At the hybrid DFT (HSE06) level, BaSrTaSbO6 [R3] shows a computed band gap E_g of 3.79 eV. At the DFT (r2SCAN) level, trigonal AcO6SiTa [P312] shows a computed band gap E_g of 4.04 eV. At the hybrid DFT (HSE06) level, monoclinic Al12O21Sr8Te2 [Pm] shows a computed band gap E_g of 3.37 eV. According to hybrid DFT (HSE06), LiAl(TeO3)2 [P21] has a computed band gap E_g of 5.46 eV. According to hybrid DFT (HSE06), tetragonal BaCu2O2 [I4_1/amd] has a computed band gap E_g of 2.58 eV. At the DFT (PBEsol) level, trigonal C23Cd12Si23 [P3m1] shows a computed band gap E_g of 0.00 eV. According to DFT (r2SCAN), orthorhombic CoO4V [Cmmm] has a computed band gap E_g of 0.00 eV. According to hybrid DFT (HSE06), tetragonal InRbS2 [I-42d] has a computed band gap E_g of 2.87 eV. At the GW (G0W0@r2SCAN) level, tetragonal AsCdLaO [P4/nmm] (start: r²SCAN) shows a computed band gap E_g of 2.01 eV. According to hybrid DFT (HSE06), tetragonal H4InKO4 [I-4] has a computed band gap E_g of 5.00 eV. Measurements on IrSi3As3 (Cm) find a band gap of 1.2 eV (powder, diffuse reflectance). At the r2SCAN+rVV10 level, IrSi3As3 [Cm] shows a computed band gap E_g of 1.18 eV. According to optB86b-vdW, LiOs2O2Br4 [Cm] has a computed band gap E_g of 0.00 eV. According to hybrid DFT (HSE06), orthorhombic BeI4KNa [Pnma] has a computed band gap E_g of 5.10 eV. Experimentally, ZnF2 (P42/mnm) has a band gap of 7.0 eV. According to DFT (r2SCAN), tetragonal ZnF2 (zinc difluoride) [I4/m] has a computed band gap E_g of 4.71 eV. According to GW (G0W0@r2SCAN), half-Heusler AsIrZr (start: r²SCAN) has a computed band gap E_g of 0.91 eV. At the DD-r2SCANH with spin-orbit coupling level, tetragonal AlGaSe4Zn [I-4] shows a computed band gap E_g of 3.38 eV.